1. CsRbSnBrCl5 (space group Imm2): rev-vdW-DF2 (remark: doubtful) mh* (harmonic average over directions) 1.593 m₀
2. scheelite hafnium germanate, F(O), site fraction 1/16: PBE (remark: doubtful: it includes the strain energy of another functional's geometry) substitution energy E_sub 0.92 eV
3. ordered Zr0.75Ti0.25O2 (space group I-42m): PBEsol average ε∞ 5.796, isotropically averaged refractive index n(λ → ∞) 2.408, ne − no -0.147
4. GaAl3N4 (space group P3m1), neutral Al vacancy (site 3 of 3), 32-atom cell, from the pure elements: r2SCAN (remark: doubtful: it includes the strain energy of another functional's geometry) defect formation enthalpy ΔHf 9.60 eV
5. PdCo2 (space group P63/mmc), (10-10) surface, 14.5 Å film: PBEsol magnetic moment per atom 1.38 Bohr magnetons per atom
6. Nb2SeS3Br4 (space group Cm): r2SCAN+D3(BJ) mh* (harmonic average over directions) 1.883 m₀
7. rhombohedral perovskite cesium germanium tribromide, Bi(Ge), site fraction 1/7: PET-OMat-S (machine-learned potential) substitution energy E_sub 0.55 eV
8. Sn4S5Se3 (space group P1), P substituting for S (site 5 of 5), 1 in 10: HSE03 theoretical widest band gap in the vicinity of the Fermi level 0.411 eV, net spin magnetization integrated over the cell 1 μ_B, maximum local spin moment 0.249 μ_B [measured: undoped SnS1.25Se0.75 (alloy, P-3m1): optical gap 1.71 eV (300 K, piezoreflectance)]